Benchmark for UH4C8O6 (P-1)

Volume. Calculations give 11.46 Å³/atom with r2SCAN+rVV10. Experiment gives 11.97 Å³/atom (293 K, diffraction).